Simulation summary

Mn3I7Br (P3m1) | r2SCAN+U+rVV10 | density of states at the Fermi energy: 0.78 per eV per atom
KBa2P5O15 (Pc) | r2SCAN | elastic shear modulus: 20.2 GPa | E-modulus: 52.2 GPa | Poisson's ratio: 0.29 | ρ: 3.43 g/cm3 | inverse volume compressibility: 41.7 GPa | A^U: 0.47
C4H8GeO8 (P21/c) | r2SCAN+rVV10 | volume per atom: 8.6 Å^3/atom; vs observed: volume = 9.22 Å³/atom (diffraction)
Y4NiB14 (P4/mnc) | r2SCAN | R(450 nm): 35 % | R(550 nm): 46 % | R(633 nm): 47 % | R(650 nm): 47 %
Hf6Ru5Ir (Immm) | r2SCAN | density of states at the Fermi energy: 0.36 per eV per atom
Cr2RhIr (Cmmm) | r2SCAN | electric field gradient (EFG) Vzz at chromium nuclei: -1.64 ×10²¹ V/m² | Cr quadrupolar asymmetry parameter ηQ: 0.48 | Cr quadrupolar coupling magnitude: 5.94 MHz | maximum chromium nuclear quadrupole resonance (NQR) frequency: 3.08 MHz | electric field gradient (EFG) Vzz at rhodium nuclei: 3.28 ×10²¹ V/m² | Rh quadrupolar asymmetry parameter ηQ: 0.95
Rb2LiVS4 (Fddd) | r2SCAN+rVV10 shifted to the HSE06 gap | theoretical E_onset − Eg: 0.16 eV | direct absorption edge (α = 10 μm⁻¹): 3.19 eV | α at 589 nm (direct transitions only): 0.00 per μm | ideal solar conversion efficiency of a 0.5 micron thick PV cell without phonon-assisted absorption: 8.6 %
ordered Ta0.25Nb0.75Mn (P4/mmm) | r2SCAN | formation enthalpy: -0.02 eV/atom
Tl2PbHgO2 (P21/m) | r2SCAN shifted to the HSE06 gap with spin–orbit coupling | static refractive index n(0): 3.05 | high-frequency dielectric constant ε∞: 9.28 | optical constant n at 589 nm: 3.62 | zero-frequency electronic birefringence Δn(0): 0.424 | birefringence (λ = 589 nm): 0.425 | direct absorption edge (α = 1 μm⁻¹): 1.22 eV
Y10Ga3Sb3 (P-62m) | r2SCAN | K0: 66 GPa
Mg2NiAg (P4/mmm) | r2SCAN | mean Bader effective charge QB of Mg: 1.55 e | mean Bader effective charge QB of Ni: -1.85 e | mean Bader effective charge QB of Ag: -1.26 e
RbNa3Pa4O12 (Im-3) | HSE06 | theoretical bandgap: 5.01 eV